DFT results

PBE0@PBE predicts that InBNAs in P-6m2 has a theoretical smallest direct gap of 1.689 eV. GW (G0W0 from PBE) gives trigonal GaAl<sub>2</sub>AsSb<sub>2</sub> in P3m1, trigonal (-2.25% biaxial strain parallel to (0001)) a theoretical smallest direct gap of 0.804 eV. DFT-HSE06 gives In2PAs in P3m1 a theoretical smallest direct gap of 0.886 eV. HSE06@PBE predicts that monoclinic CsH<sub>2</sub>SbO<sub>4</sub> in P2<sub>1</sub>, monoclinic (at the lattice parameters of CsH<sub>2</sub>PO<sub>4</sub>) has a theoretical smallest direct gap of 4.639 eV. DFT-PBE gives tetragonal ScInSe<sub>3</sub> in I-4m2, tetragonal (+3% biaxial strain parallel to (001)) a theoretical smallest direct gap of 0.300 eV. optB86b-vdW predicts that rhombohedral Cd<sub>5</sub>S<sub>3</sub>Se<sub>2</sub> in R3m, rhombohedral (+2% biaxial strain parallel to (0001)) has a theoretical smallest direct gap of 0.614 eV. PBE0@PBE predicts that tetragonal Cs<sub>2</sub>HgO<sub>2</sub> in I4/mmm, tetragonal (+2% biaxial strain parallel to (001)) has a theoretical smallest direct gap of 4.346 eV. DFT-HSE06 predicts that orthorhombic Al<sub>3</sub>PAsSb in Imm2, orthorhombic has a theoretical smallest direct gap of 1.882 eV. revPBE gives Cs2IBr in P4/mmm a theoretical smallest direct gap of 4.002 eV. DFT-HSE06 predicts that chalcopyrite CuBS<sub>2</sub> (+2.4% biaxial strain parallel to (001)) has a theoretical smallest direct gap of 2.567 eV. Measurements on CuBS2 (I-42d) find an optical gap of 3.61 eV (at an unstated temperature, by diffuse reflectance, on a powder). GW (G0W0 from PBE) gives Si2N2O in Cmc21 (+3% biaxial strain in the (001) plane) a theoretical smallest direct gap of 6.665 eV. HSE06@PBE predicts that monoclinic WMo<sub>3</sub>O<sub>12</sub> in Pm, monoclinic (+4.5% biaxial strain parallel to (001)) has a theoretical smallest direct gap of 4.359 eV. LDA+U predicts that tetragonal PbCu<sub>2</sub>O<sub>2</sub> in I4<sub>1</sub>/amd, tetragonal has a theoretical smallest direct gap of 1.129 eV. Experiment gives PbCu2O2 (C2/c) a band gap of 1.7 eV (powder, optical measurement). GFN1-xTB (tight binding) gives rhombohedral B<sub>6</sub>N<sub>5</sub>Sb in R32, rhombohedral a theoretical smallest direct gap of 0.879 eV. HSE06@PBE predicts that Tl3Br2I in P-6m2 has a theoretical smallest direct gap of 2.195 eV. DFT (LDA) predicts that KHgAs3O6 in R3 has a theoretical smallest direct gap of 1.747 eV.